Computed values

Q: What does MS1 give for D022 trinickel aluminide?
A: The volume is 10.9 Å³/atom.

Task: estimate the r2SCAN result for D019 MoIr3 (biaxial ε∥ = -1.5%, (0001) plane).
Answer: volume 14.2 Å³/atom
Measurements on unstrained MoIr3 (P63/mmc) find a volume of 14.29 Å³/atom (diffraction).

Q: What does PBEsol give for tetragonal EuNiGe3 (#107)?
A: The volume is 17.9 Å³/atom.

Task: estimate the HSE06+D3(BJ) result for monoclinic C12H16CdN2O8 (#12) (4.5 GPa).
Answer: volume 8.1 Å³/atom
When C12H16CdN2O8 (C2/m) at ambient pressure is measured, the volume is 9.86 Å³/atom (293 K, diffraction).

Q: What does r2SCAN give for monoclinic Ni3Au3Sn2 (#6)?
A: The volume is 15.7 Å³/atom.

Q: What does PBEsol give for orthorhombic cesium lead bromide (#62)?
A: The volume is 36.7 Å³/atom.
When it is measured, the volume is 39.66 Å³/atom (293 K, diffraction).

Q: What does MACE-MPA-0+D3(BJ) (machine-learned potential) give for tetragonal Cs2HfBr5I (#107) (biaxial ε∥ = -1%, (110) plane)?
A: The volume is 36.8 Å³/atom.

Task: estimate the SevenNet-0+D3(BJ) (machine-learned potential) result for H3PO4 (Cm).
Answer: volume 9.4 Å³/atom
As measured, H3PO4 (P212121) has a volume of 8.64 Å³/atom (295 K, diffraction).

Q: What does rev-vdW-DF2 give for hexagonal germanium carbide (#194)?
A: The volume is 16.1 Å³/atom.

Q: What does r2SCAN+rVV10 give for monoclinic ordered GeSe0.25S0.75 (#8)?
A: The volume is 24.3 Å³/atom.

Q: What does HSE06 give for rhombohedral BaPb2P2O8 (#160)?
A: The volume is 14.3 Å³/atom.

Task: estimate the PET-OMat-S (machine-learned potential) result for Ba2FePbO6 (Fm-3m) (at 12 GPa) (remark: not the ground state).
Answer: volume 13.4 Å³/atom

Task: estimate the r2SCAN result for orthorhombic Ta3B4 (#71) (biaxial ε∥ = +2.4%, (001) plane).
Answer: volume 10.7 Å³/atom
Experiment gives unstrained Ta3B4 (Immm) a volume of 10.30 Å³/atom (diffraction).

Q: What does PBEsol give for rhombohedral Sc4Co2PdZn (#166) (in the ferromagnetic phase)?
A: The volume is 16.1 Å³/atom.

Q: What does EAM (force field) give for monoclinic AgAuCu4 (#12) (uniaxially strained by -1% along [010])?
A: The volume is 13.9 Å³/atom.

Task: estimate the PET-OMAD-S (machine-learned potential) result for triclinic ordered In0.25Ga0.75P0.25As0.5Sb0.25 (#1).
Answer: volume 24.6 Å³/atom

Q: What does r2SCAN give for Nb8Ni3Pt (C2/m)?
A: The volume is 15.8 Å³/atom.

Task: estimate the PBEsol result for tetragonal ordered Mg0.5Cd0.5Y3Si2 (#123).
Answer: volume 22.5 Å³/atom

Task: estimate the PBEsol result for SrCaSb (I4/mmm).
Answer: volume 33.4 Å³/atom

Q: What does r2SCAN+D3(BJ) give for triclinic HfPtS4 (#1) (1.5 GPa)?
A: The volume is 19.9 Å³/atom.

Q: What does r2SCAN+D3(BJ) give for tetragonal Ag12Ga3Sn (#123)?
A: The volume is 17.0 Å³/atom.

Q: What does r2SCAN+D3(BJ) give for trigonal HfTi2Se6 (#162) (P-31m-type order, 67% pairs of dissimilar atoms)?
A: The volume is 22.9 Å³/atom.

Task: estimate the PBEsol result for tetragonal ordered K0.5Na0.5AlGe (#99) (2 GPa).
Answer: volume 22.0 Å³/atom

Task: estimate the HSE06 result for Fe2MnNi (Fm-3m).
Answer: volume 13.1 Å³/atom

Q: What does r2SCAN give for tetragonal Sr3Mg4Y (#123)?
A: The volume is 34.3 Å³/atom.

Q: What does HSE06 give for orthorhombic Zn5CdGeO8 (#71)?
A: The volume is 10.9 Å³/atom.

Q: What does r2SCAN+D3(BJ) give for rhombohedral nitrogen (#167) (remark: doubtful: two programs disagree under rev-vdW-DF2)?
A: The volume is 19.1 Å³/atom.

Task: estimate the PBEsol result for Ti3IrCu2Al3 (P-62m) (at 12 GPa).
Answer: volume 13.9 Å³/atom

Q: What does MACE-MPA-0 (machine-learned potential) give for orthorhombic V2Pd3Au3 (#69)?
A: The volume is 16.2 Å³/atom.

Task: estimate the r2SCAN result for monoclinic hexaindium heptasulfide (#11) (biaxial ε∥ = -1.5%, (001) plane).
Answer: volume 23.1 Å³/atom
In the lab, unstrained In6S7 (P21/m) shows a volume of 22.86 Å³/atom (diffraction).

Q: What does PBEsol give for orthorhombic CaCoIn2 (#63)?
A: The volume is 20.6 Å³/atom.

Q: What does PBEsol give for tetragonal Hf9Ni11 (#87)?
A: The volume is 15.1 Å³/atom.